{"compound": "Tm2O3", "space_group": "R-3c", "method": "DFT-r2SCAN", "ρ_calc [g/cm^3]": 9.35, "lab value": "Tm2O3 (cubic, Ia-3): density 8.83 g/cm³ (theoretical density)"}
{"compound": "ReO3Cl", "space_group": "C2/m", "system": "without spin polarization", "method": "r2SCAN+rVV10", "formation energy from the elements [eV/atom]": -1.43}
{"compound": "FeVO4", "space_group": "F-43m", "method": "DFT-r2SCAN", "maximum magnetic moment on an individual atom [Bohr magnetons]": 3.64, "μ_0M_s [T]": 0.00, "energy of the lowest non-ferromagnetic order relative to the ferromagnetic state [meV per magnetic atom]": -33, "lab value": "FeVO4 (P-1): ordered moment 4.51 μB (for Fe, the largest of three sites, along the ellipse's major axis, at 2 K, by neutron diffraction)"}
{"compound": "La2PdSe4", "space_group": "P4/mmm", "method": "r2SCAN+rVV10", "total magnetic moment per atom [μ_B/atom]": 0.00}
{"compound": "AgSrScSe3", "space_group": "Cmcm", "method": "r2SCAN+rVV10", "theoretical band-gap energy [eV]": 1.22}
{"compound": "HgTeS3", "space_group": "Pnma", "method": "r2SCAN+rVV10", "O2 uptake by weight in the first reaction step [%]": 13.2}
{"compound": "Ti3Cd5B4", "space_group": "P-6m2", "method": "DFT-r2SCAN", "modulus of rigidity [GPa]": 76, "Young's modulus E [GPa]": 187}
{"compound": "K3Fe2O4", "space_group": "Fddd", "method": "DFT-r2SCAN", "maximum magnetic moment on an individual atom [Bohr magnetons]": 3.35, "μ_0M_s [T]": 0.00, "energy of the lowest non-ferromagnetic order relative to the ferromagnetic state [meV per magnetic atom]": -157}